DFT results

1. rock-salt MgS in Fm-3m: LDA computed band gap 2.66 eV
2. LaY$_{2}$LuO$_{6}$ in P3m1: MACE-MPA-0 (machine-learned potential) volume 14.2 Å³/atom
3. SrCd$_{4}$Se$_{2}$S$_{3}$ in Immm: GGA-PBEsol computed smallest direct gap 0.638 eV
4. Ta$_{3}$NbAs$_{4}$ in C2: r²SCAN density 11.16 g/cm³, mean distance to the nearest neighbour 2.612 Å, lattice constant a 4.875 Å, lattice constant b 11.71 Å, lattice constant c 4.875 Å, β of the conventional cell 90.08 °
5. CaAg$_{4}$P$_{2}$ in Cmmm, +0.8% biaxial strain in the (001) plane: HSE06 computed band gap 0.00 eV
6. Cs$_{2}$CaH$_{2}$F$_{2}$ in I4/mmm: PET-MAD-S 1.6+D3(BJ) (machine-learned potential) (remark: without LO-TO splitting) highest zone-center phonon 963 cm-1
7. YCuSe$_{2}$ in P3m1: GGA-PBEsol computed smallest direct gap 1.297 eV
8. HfNbCu in P4/nmm: GGA-PBEsol elastic constant C33 238.4 GPa, elastic constant C44 60.12 GPa, Poisson's ratio (Hill average) 0.327, longitudinal speed of sound in a polycrystal 4.542 km/s, transverse speed of sound in a polycrystal 2.306 km/s, elastic Debye temperature 300.9 K
9. zinc orthogermanate in I$\bar{4}$2m: r2SCAN+D3(BJ)-ATM static dielectric constant 7.0 [observed: Zn2GeO4 (R-3): static permittivity = 7.02 (polycrystal, infrared dispersion analysis)]
10. Ba4SeS2Te in Pmmm, +1.5% uniaxial strain along [001]: WC computed band gap 1.75 eV
11. platinum monogermanide in P3m1: GGA-PBEsol density of states within about 0.2 eV of the Fermi level 0.533 states/eV per atom
12. CrGa in Cmcm: HSE12s (remark: doubtful: it relaxed to a cell whose proportions differ from the given one's by over 8%) magnetic moment 2.09 μB/atom
13. Mg$_{2}$CdZnO$_{4}$ in P$\bar{4}$m2: GGA-PBEsol volume 12.8 Å³/atom
14. hcp metallic silver, -2% biaxial strain in the (11-20) plane: HSE06 density of states within about 0.2 eV of the Fermi level 0.238 states/eV per atom, mean Fermi velocity 14.82 10⁵ m/s, energy relative to the unstrained cell 5.150 meV/atom, mean in-plane stress, positive in tension -2.723 GPa
15. Mn$_{4}$Ru$_{2}$Al$_{3}$Ga$_{3}$ in I4/mmm: PBEsol+SOC magnetic moment 0.88 μB/atom
16. Cd$_{2}$Zn$_{3}$S$_{3}$Te$_{2}$ in Cm: r2SCAN+SOC (remark: doubtful: it includes the strain energy of another functional's geometry) formation energy -0.72 eV/atom